Computed values

We ran r2SCAN meta-GGA on TlBiS2 (thallium bismuth sulfide) (R-3m) (under 2 GPa) (remark: without LO-TO splitting) and found that its highest zone-center phonon frequency is 251 cm-1.

When LaRhP (P-6m2) is calculated with PET-OMAD-S (machine-learned potential) (remark: without LO-TO splitting), the highest zone-center phonon frequency is 294 cm-1.

When CuC4N3 (Ima2) (on the lattice of AgC4N3) is calculated with PET-OMat-S+D3(BJ) (machine-learned potential) (remark: without LO-TO splitting), the highest zone-center phonon frequency is 2193 cm-1.

When Ga5N3As2 (R3m) (at 5 GPa) is calculated with r2SCAN meta-GGA (remark: without LO-TO splitting), the highest zone-center phonon frequency is 667 cm-1.

We ran HSE12s on Ba2PtAu (Amm2) (remark: without LO-TO splitting) and found that its highest zone-center phonon frequency is 104 cm-1.

We ran r2SCAN meta-GGA on YSc2GaN4 (Cmmm) (biaxial ε∥ = -1.6%, (001) plane) (remark: without LO-TO splitting) and found that its highest zone-center phonon frequency is 642 cm-1.

We ran MACE-MPA-0 (machine-learned potential) on NaBaSrO6I (R3) (remark: without LO-TO splitting) and found that its highest zone-center phonon frequency is 631 cm-1.

When chalcopyrite copper gallium diselenide (I-42d) (biaxial ε∥ = +1%, (100) plane) is calculated with optB88-vdW (remark: without LO-TO splitting), the highest zone-center phonon frequency is 231 cm-1. In experiments on unstrained CuGaSe2 (I-42d), the highest zone-centre phonon is 257 cm⁻¹ (polarised infrared reflectivity).

We ran PET-OMat-S+D3(BJ) (machine-learned potential) on NaLi2ScP2 (P-3m1) (remark: without LO-TO splitting) and found that its highest zone-center phonon frequency is 502 cm-1.

We ran DFT (PBEsol) on K3NbO4 (Imm2) (remark: without LO-TO splitting) and found that its highest zone-center phonon frequency is 835 cm-1.

We ran DFT (PBEsol) on Cs2MoOBr5 (I4mm) (on the lattice of Cs2MoOCl5) (remark: without LO-TO splitting) and found that its highest zone-center phonon frequency is 949 cm-1.

We ran r2SCAN meta-GGA on VPd2Al (Fm-3m) (in the VNi2Al lattice) (remark: without LO-TO splitting) and found that its highest zone-center phonon frequency is 382 cm-1.

We ran r2SCAN meta-GGA on Hf2WGa3 (R-3m) (in the Hf2WAl3 lattice) (remark: without LO-TO splitting) and found that its highest zone-center phonon frequency is 309 cm-1.

We ran HSE06 hybrid DFT on Au3Zn (P-6m2) (remark: without LO-TO splitting) and found that its highest zone-center phonon frequency is 195 cm-1.

We ran r2SCAN meta-GGA on Mn2PtSn (F-43m) (remark: not the ground state; without LO-TO splitting) and found that its highest zone-center phonon frequency is 207 cm-1.

We ran BEEF-vdW on MgTaZn2 (Fm-3m) (remark: without LO-TO splitting) and found that its highest zone-center phonon frequency is 250 cm-1.

When YGaP2 (P-4m2) is calculated with AM05 (remark: without LO-TO splitting), the highest zone-center phonon frequency is 333 cm-1.

When AgBSe2 (C2/m) is calculated with PET-MAD-S 1.6 (machine-learned potential) (remark: without LO-TO splitting), the highest zone-center phonon frequency is 936 cm-1.

When TaCo2Al (Fm-3m) (-0.75% uniaxial strain along [110]) is calculated with r2SCAN meta-GGA (remark: without LO-TO splitting), the highest zone-center phonon frequency is 333 cm-1.

When HfSn2 (Cmcm) (biaxial ε∥ = -0.75%, (001) plane) is calculated with MACE-MPA-0 (machine-learned potential) (remark: without LO-TO splitting), the highest zone-center phonon frequency is 178 cm-1.

When IrNiIn4 (P4/mmm) is calculated with HISS (remark: without LO-TO splitting), the highest zone-center phonon frequency is 182 cm-1.

We ran r2SCAN+D3(BJ) on ZrSn2Te6 (C2/m) (remark: doubtful: it relaxed to a cell whose proportions differ from the given one's by over 8%; without LO-TO splitting) and found that its highest zone-center phonon frequency is 197 cm-1.

We ran DFT (PBEsol) on TaPt (P4/nmm) (remark: without LO-TO splitting) and found that its highest zone-center phonon frequency is 181 cm-1.

We ran DFT (PBEsol) on Hf2ZrS6 (Cm) (under uniaxial strain of +1% in the [100] direction) (remark: without LO-TO splitting) and found that its highest zone-center phonon frequency is 399 cm-1.

When PtLi2Cu4 (I4/mmm) is calculated with MACE-MPA-0 (machine-learned potential) (remark: without LO-TO splitting), the highest zone-center phonon frequency is 466 cm-1.

We ran DFT (PBEsol) on CuTlO2 (R-3m) (remark: without LO-TO splitting) and found that its highest zone-center phonon frequency is 615 cm-1.

We ran DFT (PBEsol) on ScInSe2 (P63/mmc) (in the ScInS2 lattice) (remark: without LO-TO splitting) and found that its highest zone-center phonon frequency is 320 cm-1.

When hexagonal zinc selenide (+1% strain along [11-20], no Poisson relaxation) is calculated with r2SCAN meta-GGA (remark: without LO-TO splitting), the highest zone-center phonon frequency is 211 cm-1. Experimentally, unstrained ZnSe (zincblende, F-43m) has a highest zone-centre phonon of 207 cm⁻¹ (Raman scattering).

When K2AuCuTe2 (C2/m) is calculated with PET-OMat-S+D3(BJ) (machine-learned potential) (remark: without LO-TO splitting), the highest zone-center phonon frequency is 265 cm-1.

We ran PET-MAD-S 1.6 (machine-learned potential) on W5Ru3 (P-4m2) (remark: without LO-TO splitting) and found that its highest zone-center phonon frequency is 244 cm-1.

We ran SevenNet-0 (machine-learned potential) on Li2ZnPbO4 (I-42m) (remark: without LO-TO splitting) and found that its highest zone-center phonon frequency is 515 cm-1.

When AgCs2AlF6 (Fm-3m) is calculated with r2SCAN meta-GGA (remark: without LO-TO splitting), the highest zone-center phonon frequency is 542 cm-1.